| crystal | space group | system | measured | functional | remark | result |
|---|---|---|---|---|---|---|
| tetragonal Zn4Pt2Rh | I4/mmm | neutral platinum self-interstitial (Pt_i), supercell of 28 atoms | - | GGA-PBEsol | - | density of states within about 0.4 eV of the Fermi energy 0.275 states/eV per atom |
| (010)-oriented monoclinic NbScO4 surface | C2/c | slab thickness = 15.7 Å | bulk NbScO4 (monoclinic wolframite-type, P2/c): band gap 4.8 eV (powder, UV-vis diffuse reflectance) | GAM | doubtful: the cells may differ in a second way, such as a distortion that only some of them made, so their differences needn't come from the stated change | calculated energy gap 3.44 eV |
| Ca3PtGa3Sn2 | P-62m | (10-10) surface, 12.5 Å film | - | v2-sregTM | - | workfunction 3.33 eV |
| tetragonal AgRuLa2C | P4/mmm | - | - | r²SCAN | - | density of states within about 0.4 eV of the Fermi energy 0.494 states/eV per atom |